Within r2SCAN+SOC, a Pd4W(10-11) slab [R-3m] (film thickness 9.5 Å) (remark: doubtful: it includes the strain energy of another functional's geometry) is found to have a surface energy of 2.0 J/m². Within DFT-LDA, ordered Sn0.5Ge0.5Se0.125S0.125Te0.75 [Pm] is found to have an energy of mixing from Sn2Ge2STe3 and Sn2Ge2SeTe3 in the R3m structure of 0.825 meV/atom. Within vdW-DF-cx, S substituting for Cl (next to 1 Mg and 2 Mn) in a sheet of Mg2MnCl6 (1 in 18) (remark: doubtful: it includes the strain energy of another functional's geometry) is found to have a substitution energy of 1.8 eV. Cl3Sc [R-3] was studied in rev-vdW-DF2, where its volume equals 26 Å³ per atom. Experimentally, it has a volume of 26.11 Å³/atom (293 K, diffraction). a Se2TeZn3(10-10) slab [P63mc] (film thickness 3.5 Å) was studied in DFT-LDA, where its electron affinity equals 3.3 eV. The point defect Lu_Ti in tetragonal O3PbTi (sublattice concentration 1/8) was studied in mBEEF, where its computed widest gap near the Fermi level equals 2.359 eV and its computed gap between filled and empty levels equals 0.000 eV. BaO3Ti [C2/c] was studied in r2SCAN+D3(BJ)-ATM, where its energy of formation equals -3.3 eV per atom. In the lab, BaO3Ti (P4mm) shows a formation enthalpy of -1659.8 kJ/mol (298 K). an ordered CoNiGe0.5Si1.5(110) slab [Fmm2] (film thickness 8.8 Å) was studied in r2SCAN meta-GGA (remark: doubtful: it includes the strain energy of another functional's geometry), where its surface energy equals 1.2 J/m². MnPt4Ni5 [P4/m] was studied in DFT (PBEsol), where its lattice constant a equals 5.908 Å and its lattice constant c equals 3.603 Å. RhRuZr4 [P4/mmm] was studied in DFT-LDA, where its density of states within about 0.2 eV of the Fermi level equals 0.830 states/eV per atom. The neutral point defect V_W (site 1 of 2) in MoSi10Ta2W2 [Fmm2] (45-atom cell, μ_i = μ_i(pure element)) was studied in MACE-MPA-0 (machine-learned potential), where its defect formation energy equals 3.1 eV. Within BEEF-vdW, a CoGe4Ir2(110) slab [C2/m] (film thickness 9.8 Å) is found to have a work function of 4.8 eV. Within MEAM (force field), Co3Cu4 [R3m] is found to have an elastic constant C44 of 49.78 GPa, a Poisson's ratio (Hill average) of 0.342, a longitudinal speed of sound in a polycrystal of 5.423 km/s, a transverse speed of sound in a polycrystal of 2.658 km/s and an elastic Debye temperature of 393.1 K. The neutral point defect V_Sr in ordered SrAu2In0.5Ga1.5 [P-4m2] (supercell of 30 atoms) was studied in r2SCAN meta-GGA, where its mean outward shift of the defect site's first shell of neighbours equals -0.018 Å and its largest shift of a host atom equals 0.112 Å. The (11-20) surface of NaLiZnTe2 [P3m1] (6.6 Å film) was studied in r2SCAN meta-GGA, where its ionization potential equals 5.3 eV. The neutral point defect N_i in Cu3Pt4Sn [I4/mmm] (32-atom cell, μ_i = μ_i(pure element)) was studied in r2SCAN+D3(BJ)-ATM, where its defect formation energy equals 3.2 eV.